Calculated properties

CaCdCo4O8 (F-43m) (at 10 GPa) was studied in DFT-PBE (remark: doubtful), where its theoretical smallest valence-to-conduction band gap at the same k-point equals 0.637 eV.
Ga2InP3 (P6_3mc) (lattice parameters set to InGa2As3 values) was studied in DFT-PBE, where its average nearest-neighbor distance ⟨dNN⟩ equals 2.519 Å and its ⟨d⟩ from the P site to its 4 NNs equals 2.557 Å.
ordered Hg0.25Cd0.75S0.5Te0.5 (P3m1) was studied in DFT-PBEsol, where its volume per atom equals 29.5 Å^3/atom.
ordered Sc0.5Ga0.5N (P3m1) (+4.5% equibiaxial strain in (11-20), other strain components zero) was studied in SCAN, where its electron effective mass m* equals 0.20 m_e.
Within DFT (LDA), Ba2TiRuO6 (P4/mmm) is found to have an elastic tensor component C33 of 384.4 GPa, an elastic tensor component C44 of 117.0 GPa, a Hill-averaged Poisson ratio of 0.257, a longitudinal sound velocity vl (polycrystalline) of 7.123 km/s, a shear sound speed (polycrystalline) of 4.074 km/s and a Debye characteristic temperature from elastic data of 586.9 K.
Within DFT-PBEsol, ordered LiTa0.5Nb0.5O3 (R-3) (P = 6 GPa) is found to have a theoretical smallest valence-to-conduction band gap at the same k-point of 2.919 eV.
Mn2CaSe4 (Fd-3m) was studied in DFT-PBE, where its total magnetic moment per atom equals 1.14 μ_B/atom.
As measured, Sb (Fm-3m) has a = 4.61 Å (diffraction). As measured, Sb (phase not stated) has a density of 6.691 g/cm³ (298 K, compressed). face-centered cubic Sb was studied in DFT-PBEsol, where its density equals 7.714 g/cm3, its average nearest-neighbor distance ⟨dNN⟩ equals 3.334 Å, its a-axis length equals 4.715 Å and its ⟨d⟩ from the Sb site to its 12 NNs equals 3.334 Å.
Within DFT-PBEsol, a nanosheet of PbVTiS6 is found to have a theoretical band gap Eg of 0.00 eV.
GeSi5 (P3m1) was studied in PET-OMAD-S (machine-learned potential), where its volume per atom equals 20.4 Å^3/atom.
Within DFT (LDA), GaBPSb (P3m1) (+1.6% biaxial strain in the (10-10) plane, other dimensions held) is found to have an energy relative to the unstrained structure of 7.137 meV per atom and an average in-plane stress (tensile positive) of 3.737 GPa.
Within DFT-PBE, TiHgNSb (P3m1) is found to have an a-axis length of 4.356 Å, a c lattice constant of 5.954 Å, a density of 6.522 g/cm3, an average nearest-neighbor distance ⟨dNN⟩ of 2.192 Å, a distance from antimony to the closest atom in its first coordination shell of 2.756 Å and a longest Sb bond length in the first coordination shell of 3.134 Å.
Within MACE-MPA-0 (machine-learned potential), ordered Sc0.5In0.5N (P4/mmm) is found to have a lowest optical-branch frequency at the BZ center (negative for an imaginary mode) of 145.5 cm-1.
WC-type MoP was studied in DFT-PBE, where its density of electronic states g(E) within roughly 0.2 eV on either side of the Fermi level equals 0.405 states/eV per atom and its ⟨vF⟩ equals 6.009 10⁵ m/s.
Within DFT-PBE, PbTiSr2O6 (P4/mmm) is found to have a lowest optical-branch frequency at the BZ center (negative for an imaginary mode) of -263.7 cm-1.
Co3Rh (R-3m) was studied in LAK, where its density of electronic states g(E) within roughly 0.2 eV on either side of the Fermi level equals 0.817 states/eV per atom, its ⟨vF⟩ equals 4.124 10⁵ m/s, its electron spin polarization in an energy window around EF equals -66.43 % and its maximum atom-resolved spin moment equals 2.034 μ_B.